Q: What does LDA give for monoclinic Sr4CuPd3 (space group Pm, No. 6) (remark: doubtful: it includes the strain energy of another functional's geometry)?
A: The energy of mixing ΔE_mix (reference states: SrCu and SrPd, both in space group R-3m) is -41.11 meV/atom.

Task: estimate the PET-MAD-S 1.6 (machine-learned potential) result for TaWMo2 (space group P4/mmm).
Answer: lowest zone-center optical phonon frequency (negative if imaginary) 104.0 1/cm

Task: estimate the HSE06 result for a Sn atom occupying a Si lattice site in orthorhombic Ag2SiS3 (space group Cmc2_1, No. 36) (1 of 6 replaced).
Answer: calculated widest gap in the density of states around EF 2.081 eV and calculated energy gap between occupied and unoccupied states 2.081 eV

Task: estimate the r2SCAN result for orthorhombic VNiSi(0 1 0) surface (space group Pnma, No. 62) (5.3 Å thick layer) (remark: doubtful).
Answer: DOS within ~0.2 eV of EF 0.575 states/eV per atom, spin polarization near the Fermi level 24.24 % and largest local magnetic moment (spin contribution) 2.255 μB

Q: What does r2SCAN give for a Cr atom occupying a Sn lattice site in ilmenite-type zinc metastannate (space group R-3, No. 148) (1 of 8 replaced) (remark: doubtful)?
A: The calculated widest gap in the density of states around EF is 0.909 eV.
In the lab, undoped ZnSnO3 (R-3) shows an optical gap of 3.7 eV (at an unstated temperature, by optical absorption).

Task: estimate the HSE06 result for a (110)-oriented film of Pb3SnSe4 (~12 Å thick ({100} of the parent cubic lattice), outermost Sn replaced by Cd).
Answer: ionisation energy 4.36 eV

Q: What does LDA give for monoclinic Li6Ba4TaNbN8 (space group C2, No. 5) (remark: doubtful: it includes the strain energy of another functional's geometry)?
A: The energy of mixing ΔE_mix (reference states: Li3Ba2TaN4 and Li3Ba2NbN4, both in space group C2/c) is 0.084 meV/atom.

Q: What does r2SCAN give for a 2D sheet of monoclinic PtSSe (space group C2/m, No. 12) (1L) (remark: doubtful: it includes the strain energy of another functional's geometry)?
A: The enthalpy of formation is -0.44 eV/atom.

Task: estimate the SCAN result for a neutral La vacancy in LaRhSi3 (space group I4mm) (25-atom cell, from the pure elements) (remark: doubtful: it includes the strain energy of another functional's geometry).
Answer: E_form 4.81 eV

Task: estimate the r2SCAN result for a Ni atom occupying a Cr lattice site in tetragonal HfCrN (space group P4/nmm, No. 129) (1 of 8 replaced) (remark: doubtful).
Answer: mean separation between the doped site and its nearest neighbour (NN) 2.020 Å

Q: What does HSE06 give for triclinic Al3GaP2As2 (space group P-1, No. 2)?
A: The hole effective mass (harmonic mean over directions) is 0.212 m_e and the energy of mixing ΔE_mix (reference states: Ga2PAs and Al2PAs, both in space group P21/m) is -5.192 meV/atom.

Task: estimate the rVV10 result for trigonal RuI3 (ruthenium(III) iodide) (space group P-31m, No. 162).
Answer: DOS within ~0.4 eV of EF 1.030 states/eV per atom, spin polarization near the Fermi level -26.63 % and largest local magnetic moment (spin contribution) 0.514 μB